Simulation summary

We ran r2SCAN+rVV10 on Al3B5N6P2 [P3m1] and found that its lattice parameter along the a axis is 2.950 angstrom, its c-axis lattice parameter is 27.89 angstrom, its crystallographic density Dx is 2.220 g cm⁻³ and its average nearest-neighbor distance ⟨dNN⟩ is 1.706 angstrom.

Experiment gives Cs2TiCl6 (Fm-3m) at ambient pressure a density of 3.28 g/cm³ (298 K). Experiment gives Cs2TiCl6 (K2PtCl6 type (J1_1), Fm-3m) at ambient pressure a = 10.24 Å. We ran DFT (PBEsol) on vacancy-ordered double perovskite Cs2TiCl6 (at 1.5 GPa) and found that its lattice parameter along the a axis is 9.871 angstrom, its crystallographic density Dx is 3.635 g cm⁻³, its average nearest-neighbor distance ⟨dNN⟩ is 2.591 angstrom, its minimum first-shell coordination distance d_min of Cl is 2.333 angstrom, its longest Cl–X distance (X = first-shell neighbor) is 2.333 angstrom and its relative change in volume ΔV/V0 is -8.765 %.

We ran DFT (PBE) on CdMn2ZnTe4 [R3m, #160] (-0.8% uniaxial strain along [11-20]) and found that its lattice parameter along the a axis is 4.520 angstrom, its c-axis lattice parameter is 44.15 angstrom, its crystallographic density Dx is 5.118 g cm⁻³, its average nearest-neighbor distance ⟨dNN⟩ is 2.732 angstrom, its minimum first-shell coordination distance d_min of Zn is 2.684 angstrom and its longest Zn–X distance (X = first-shell neighbor) is 2.742 angstrom.

We ran rev-vdW-DF2 on ZnSnS2 [P-6m2] and found that its lattice parameter along the a axis is 3.842 angstrom, its c-axis lattice parameter is 17.25 angstrom, its crystallographic density Dx is 3.738 g cm⁻³, its average nearest-neighbor distance ⟨dNN⟩ is 2.437 angstrom, its minimum first-shell coordination distance d_min of Zn is 2.237 angstrom and its longest Zn–X distance (X = first-shell neighbor) is 2.237 angstrom.

We ran DFT (PBE) on Ca2MgPbGe2 [P-4m2, #115] (P-4m2 order with 100% unlike pairs) and found that its lattice parameter along the a axis is 4.947 angstrom, its c-axis lattice parameter is 6.985 angstrom, its crystallographic density Dx is 4.439 g cm⁻³ and its average nearest-neighbor distance ⟨dNN⟩ is 3.009 angstrom.

When Sr2TiMnO6 [Fm-3m, #225] is calculated with PBE+U, the lattice parameter along the a axis is 7.786 angstrom.

When In2AlGaO6 [R3, #146] is calculated with DFT (PBE), the lattice parameter along the a axis is 5.260 angstrom, the c-axis lattice parameter is 13.77 angstrom, the crystallographic density Dx is 6.375 g cm⁻³ and the average nearest-neighbor distance ⟨dNN⟩ is 1.974 angstrom.

We ran DFT (PBE) on Ta3Nb3Ru2C4 [P-3m1] (-2% uniaxial strain along [1-100]) and found that its lattice parameter along the a axis is 3.083 angstrom, its c-axis lattice parameter is 18.70 angstrom, its crystallographic density Dx is 11.42 g cm⁻³, its average nearest-neighbor distance ⟨dNN⟩ is 2.266 angstrom, its minimum first-shell coordination distance d_min of Ru is 2.746 angstrom and its longest Ru–X distance (X = first-shell neighbor) is 3.140 angstrom.

Experiment gives unstrained InN (P63mc) a = 3.533, c = 5.693 Å (300 K). Experiment gives unstrained InN (wurtzite, P63mc) a density of 6810 kg/m³ (300 K). We ran DFT (PBEsol) on w-InN (+1% biaxial strain in the (0001) plane) and found that its lattice parameter along the a axis is 3.566 angstrom, its c-axis lattice parameter is 5.657 angstrom, its crystallographic density Dx is 6.866 g cm⁻³, its average nearest-neighbor distance ⟨dNN⟩ is 2.163 angstrom, its minimum first-shell coordination distance d_min of N is 2.163 angstrom and its longest N–X distance (X = first-shell neighbor) is 2.166 angstrom.

In the lab, Mg2Ni3P (R-3m) shows a = 4.971, c = 10.961 Å (X-ray diffraction). We ran DFT (PBE) on Mg2Ni3P [R-3m] and found that its lattice parameter along the a axis is 4.989 angstrom, its c-axis lattice parameter is 10.85 angstrom, its crystallographic density Dx is 5.445 g cm⁻³, its average nearest-neighbor distance ⟨dNN⟩ is 2.432 angstrom, its minimum first-shell coordination distance d_min of P is 2.312 angstrom and its longest P–X distance (X = first-shell neighbor) is 2.312 angstrom.

When Ga5PAs4 [R3m, #160] (+1.5% biaxial strain in the (0001) plane) is calculated with DFT (r2SCAN), the lattice parameter along the a axis is 4.036 angstrom, the c-axis lattice parameter is 48.39 angstrom, the crystallographic density Dx is 4.957 g cm⁻³, the average nearest-neighbor distance ⟨dNN⟩ is 2.435 angstrom, the minimum first-shell coordination distance d_min of Ga is 2.365 angstrom and the longest Ga–X distance (X = first-shell neighbor) is 2.467 angstrom.

We ran DFT (PBEsol) on Al2InGaO6 [R3, #146] (at 6 GPa) and found that its lattice parameter along the a axis is 4.993 angstrom, its c-axis lattice parameter is 13.26 angstrom, its crystallographic density Dx is 5.819 g cm⁻³ and its average nearest-neighbor distance ⟨dNN⟩ is 1.907 angstrom.